{"compound": "PbSnO₃ (lead metastannate)", "space_group": "No. 221", "system": "keeping the PbTiO₃ lattice", "measured": "unstrained PbSnO3 (Fd-3m): band gap 2.8 eV (powder, UV-vis diffuse reflectance)", "method": "r2SCAN", "calculated minimum direct band gap [eV]": 3.516}
{"compound": "Ir₂NbTa", "space_group": "No. 123", "method": "optB88-vdW", "density of states within about 0.2 eV of the Fermi energy [states/eV per atom]": 0.800}
{"compound": "TaV6Sn6", "space_group": "P6/mmm", "method": "PBE", "magnetic moment per atom [μB/atom]": 0.00}
{"compound": "Ge₂SeTe", "space_group": "No. 31", "system": "strained +3.38% in shear between [001] and [010]", "method": "r2SCAN", "CBM effective mass [mₑ]": 0.35}
{"compound": "AgP2VSe6", "space_group": "C2", "method": "rSCAN", "largest atomic spin magnetic moment [μB]": 1.936}
{"compound": "VNb₂Mo₃S₁₂", "system": "free-standing 2D crystal, -1.5% in-plane biaxial strain", "method": "PBE", "E_vac − E_F [eV]": 5.97}
{"compound": "MgCaAsI", "space_group": "No. 25", "method": "GW (G0W0 from PBE)", "calculated minimum direct band gap [eV]": 2.339}
{"compound": "Al₃PAs₂", "space_group": "No. 9", "method": "PBEsol", "ρ [g cm⁻³]": 3.277, "average nearest-neighbor distance ⟨d_NN⟩ [Å]": 2.404, "a [Å]": 6.874, "cell parameter along the b axis [Å]": 11.91, "c [Å]": 6.873, "∠(a, c) of the conventional cell [deg]": 109.4}
{"compound": "VSr₃O₄", "space_group": "No. 221", "method": "PBEsol", "compression modulus [GPa]": 107}
{"compound": "Ta", "space_group": "Im-3m", "measured": "bulk modulus 200 GPa (298 K, isothermal)", "method": "PBEsol", "compression modulus [GPa]": 209}
{"compound": "Pb2ZrTiO6", "space_group": "P4/mmm", "system": "at 5 GPa", "method": "MACE-MPA-0 (machine-learned potential)", "average volume per atom [A^3/atom]": 13.4}
{"compound": "TaInLiP₃", "space_group": "No. 40", "method": "PET-MAD-S 1.6 (machine-learned potential)", "remark": "doubtful: it relaxed to a cell whose proportions differ from the given one's by over 8%", "lowest ω_opt(Γ) (< 0 if imaginary) [cm⁻¹]": 43.34}
{"compound": "SiWSe₅", "space_group": "No. 107", "method": "PBE", "remark": "doubtful: it includes the strain energy of another functional's geometry", "ΔH_f [eV per atom]": 0.28}
{"compound": "Bi2FeAlO6", "space_group": "P4/mmm", "system": "at 12 GPa", "method": "revPBE", "density of states within about 0.2 eV of the Fermi energy [states/eV per atom]": 0.292, "spin polarisation in the vicinity of the Fermi level [%]": -57.38}
{"compound": "LaYSc2O6", "space_group": "Cm", "system": "+0.75% uniaxial strain along [100]", "method": "r2SCAN", "maximum first-shell Y–neighbour separation r_max [Å]": 2.439, "strain averaged over the two transverse directions [%]": -0.146}
{"compound": "Sn₂Ni₂CuAg₃", "space_group": "No. 6", "method": "r2SCAN", "average volume per atom [A^3/atom]": 15.9}